- Ag₃In₄Sn (Pm, monoclinic), +2% [001] uniaxial strain, lateral dimensions fixed: DFT-PBEsol average DOS within approximately ±0.2 eV of the Fermi level 0.371 states/eV per atom, energy relative to the unstrained structure 1.697 meV per atom, σ (uniaxial, tension positive) 1.211 GPa
- NbW₃ (Cmmm, orthorhombic), biaxially strained by +3% in the (001) plane: DFT-PBEsol average DOS within approximately ±0.2 eV of the Fermi level 0.428 states/eV per atom, energy relative to the unstrained structure 38.79 meV per atom, average in-plane normal stress (+ tensile, − compressive) 12.33 GPa
- TaWSe4 (P-6m2): DFT (LDA) average DOS within approximately ±0.2 eV of the Fermi level 0.426 states/eV per atom
- ZnAg₃ (Cmmm, orthorhombic): RPBE+SOC average DOS within approximately ±0.2 eV of the Fermi level 0.230 states/eV per atom, mean Fermi velocity ⟨vF⟩ 11.47 10⁵ m/s
- YCo₂Si₂ (I4/mmm, tetragonal), in the unit cell of LaCo₂Si₂: DFT-PBE average DOS within approximately ±0.2 eV of the Fermi level 0.607 states/eV per atom
- Ag₃Cu₂NiPb₂ (Amm2, orthorhombic): DFT-PBE average DOS within approximately ±0.2 eV of the Fermi level 0.385 states/eV per atom
- HgGeO₃ (R32, rhombohedral): DFT-PBEsol (remark: doubtful) average DOS within approximately ±0.2 eV of the Fermi level 0.036 states/eV per atom
- Zr₄HfCN₄ (R3m, rhombohedral): DFT-PBE average DOS within approximately ±0.2 eV of the Fermi level 0.316 states/eV per atom
- CoNi₃ (R3̄m, rhombohedral): DFT (LDA) average DOS within approximately ±0.2 eV of the Fermi level 1.258 states/eV per atom, mean Fermi velocity ⟨vF⟩ 2.860 10⁵ m/s, spin polarisation of the electronic states near the Fermi level -72.00 %, max. atomic spin moment ms 1.610 Bohr magnetons [expt.: CoNi3 (Fm-3m): ordered moment 1.9 μB (for Co, neutron diffraction)]
- Rb2AuSbI6 (P4/mmm): WC (remark: doubtful) average DOS within approximately ±0.2 eV of the Fermi level 0.194 states/eV per atom
- wurtzite MnN: WC average DOS within approximately ±0.2 eV of the Fermi level 0.787 states/eV per atom, mean Fermi velocity ⟨vF⟩ 2.794 10⁵ m/s, spin polarisation of the electronic states near the Fermi level -42.20 %, max. atomic spin moment ms 1.077 Bohr magnetons [expt.: MnN (θ, tetragonally distorted rocksalt, I4/mmm): ordered moment 3.3 μB (for Mn, 298 K, neutron powder diffraction)]
- KCu4Se3 (P4/mmm), +2.4% uniaxial strain along [100], other dimensions held: optB86b-vdW average DOS within approximately ±0.2 eV of the Fermi level 0.435 states/eV per atom
- Y₂AlSi₂ (Immm, orthorhombic), +1.5% equibiaxial strain in (001), other strain components zero: DFT-PBEsol average DOS within approximately ±0.2 eV of the Fermi level 0.486 states/eV per atom, energy relative to the unstrained structure 5.728 meV per atom, average in-plane normal stress (+ tensile, − compressive) 3.045 GPa
- Sn₂C₃Si₃ (P3m1, trigonal), at 2 gigapascals: DFT-PBEsol average DOS within approximately ±0.2 eV of the Fermi level 0.089 states/eV per atom
- Hf₃Zr₂N₅ (R3̄m, rhombohedral), biaxially strained by -1% in the (0001) plane: DFT-PBE average DOS within approximately ±0.2 eV of the Fermi level 0.332 states/eV per atom, energy relative to the unstrained structure 3.291 meV per atom, average in-plane normal stress (+ tensile, − compressive) -4.542 GPa
- W₂C (Pnnm, orthorhombic): DFT-PBEsol average DOS within approximately ±0.2 eV of the Fermi level 0.500 states/eV per atom, GH 182.3 GPa, aggregate Young's modulus Y (VRH) 467.2 GPa, total-energy difference E − E_Pbcn 4.82 meV per atom, polycrystalline Poisson's ratio ν (Hill average) 0.281, longitudinal sound velocity vl (polycrystalline) 5.918 km/s [expt.: W2C (P-31m): Poisson's ratio 0.286 (polycrystal); W2C (phase not stated): Young's modulus 414 GPa (278 K)]
- antifluorite Mg₂Pb: PW91 average DOS within approximately ±0.2 eV of the Fermi level 0.091 states/eV per atom
- α-Sr₂VO₄, biaxially strained by -0.75% in the (110) plane: vdW-DF-cx average DOS within approximately ±0.2 eV of the Fermi level 0.321 states/eV per atom, spin polarisation of the electronic states near the Fermi level 82.89 %, max. atomic spin moment ms 0.734 Bohr magnetons
- Fe₆GaSn (P4/mmm, tetragonal): DFT-PBEsol average DOS within approximately ±0.2 eV of the Fermi level 0.533 states/eV per atom, spin polarisation of the electronic states near the Fermi level -66.89 %, max. atomic spin moment ms 2.320 Bohr magnetons
- AuAlTeSe (P4/nmm, tetragonal), biaxially strained by -1% in the (001) plane: DFT (LDA) average DOS within approximately ±0.2 eV of the Fermi level 0.231 states/eV per atom
- NbAl (Cmmm, orthorhombic): revPBE average DOS within approximately ±0.2 eV of the Fermi level 0.478 states/eV per atom, mean Fermi velocity ⟨vF⟩ 5.161 10⁵ m/s
- half-Heusler MnNiSb (F4̄3m, cubic): DFT-r2SCAN average DOS within approximately ±0.2 eV of the Fermi level 0.285 states/eV per atom, mean Fermi velocity ⟨vF⟩ 7.774 10⁵ m/s, spin polarisation of the electronic states near the Fermi level 56.05 %, max. atomic spin moment ms 3.949 Bohr magnetons [expt.: ordered moment 3.85 μB (for Mn, XMCD sum rules)]
- Ga₂Cu (Fm3̄m, cubic): DFT-r2SCAN average DOS within approximately ±0.2 eV of the Fermi level 0.290 states/eV per atom, mean Fermi velocity ⟨vF⟩ 12.98 10⁵ m/s
- CuSiSb₂ (P4/mmm, tetragonal), at 2 gigapascals: PW91+SOC average DOS within approximately ±0.2 eV of the Fermi level 0.512 states/eV per atom